DFT results

r2SCAN predicts that GaSc2BN4 [Pm] (on the lattice of GaAl2BN4) has a me* of 0.60 mₑ.
rev-vdW-DF2 gives Sn4SeS3 [Pm] a me* of 0.21 mₑ.
PBE gives TiSi [Cmmm] (+2% biaxial strain in the (001) plane, other dimensions held) (remark: without LO-TO splitting) a highest phonon wavenumber at q = 0 (without LO–TO splitting) of 332 1/cm.
PW91 gives cubic SrTiO3 [Pm-3m] a calculated band gap of 1.8 eV. Experimentally, SrTiO3 (Pm-3m) has a band gap of 3.2 eV (powder, photoelectrochemical photocurrent spectrum).
AM05 gives Pt3Cu [Pmmm] a ΔEf of -0.1 eV/atom.
CHGNet 0.3.0 (machine-learned potential) predicts that ScLaBiAlO6 [R3] has a VRH shear modulus G of 56.65 GPa, a Hill-averaged Young's modulus of 149.2 GPa, an elastic constant C11 of 220.6 GPa, an elastic constant C12 of 114.4 GPa, an elastic constant C13 of 86.62 GPa and an elastic constant C33 of 210.2 GPa.
PBE predicts that Sn3STe2 [P-3m1] (+2% strain along [0001], no Poisson relaxation) has a minimum optical phonon frequency ω_min at the Γ point (imaginary modes negative) of -68.77 1/cm.
PBE+U gives Pb2ZrTiO6 [P4/mmm] a harmonic average of the effective mass of holes over crystal directions of 0.459 mₑ.
PBEsol predicts that LaCo2BiO6 [R32] (lattice fixed to that of LaTi2BiO6) has a magnetic moment of 0.3 μB/atom.
vdW-DF-cx gives TiIn3O6 [R3] a density of states within about 0.2 eV of the Fermi energy of 0.309 states/eV per atom and a max. atomic spin moment ms of 0.000 μB.
r²SCAN+D4 gives InAlSb2 [R3m] (at 8 GPa) a calculated lowest direct bandgap of 1.442 eV.
LDA predicts that TlLiOS [P4/nmm] has a volume of 15 A^3/atom.
PBEsol predicts that InAl2N3 [P3m1] has a density ρ of 4.835 g/cm³, a mean NN distance of 1.922 Å, an a-axis lattice constant of 3.229 Å, a c-axis length of 8.018 Å and an average distance from the Al site to its 4 nearest neighbors of 1.935 Å.
HSE06 predicts that a 2D form of AlBSb2 has a valence band maximum below the vacuum level of 5.2 eV.
PBEsol predicts that GaB4P5 [Cm] has a minimum optical phonon frequency ω_min at the Γ point (imaginary modes negative) of 107.5 1/cm.
PBE+U predicts that Cu4MnFe3O8 [R-3m] has a magnetic moment of 0.1 μB/atom.
r2SCAN gives Zn3O4 [Fd-3m] a density of states within about 0.4 eV of the Fermi energy of 0.809 states/eV per atom.
rVV10 gives rock-salt TiC a volume of 10 A^3/atom. In the lab, it shows a volume of 10.13 Å³/atom (diffraction).
LDA predicts that PbTe [P63/mmc] has a minimum optical phonon frequency ω_min at the Γ point (imaginary modes negative) of 33.43 1/cm.
optB88-vdW predicts that Hf3ZrO8 [P-4m2] has a calculated lowest direct bandgap of 4.330 eV.
PET-OMat-S+D3(BJ) (machine-learned potential) predicts that CuPt-ordered InAlP2 [R3m] (+2.25% strain along [11-20], no Poisson relaxation) has an E_strain of 4.555 meV/atom and a uniaxial stress σ (positive in tension) of 2.806 GPa.
PBEsol gives Al3As2Sb [P3m1] (+1% equibiaxial strain in (10-10)) a harmonic average of the effective mass of holes over crystal directions of 0.220 mₑ, an E_strain of 1.952 meV/atom and a half-trace of the in-plane stress tensor (compression negative) of 1.248 GPa.
PBE+D3(BJ) gives GaB3N3P [Pmm2] a volume of 12 A^3/atom.
PET-OMAD-S (machine-learned potential) predicts that a sheet of Sc2Se2Te has a mean in-plane stiffness (2D Young's modulus) of 76.18 N/m.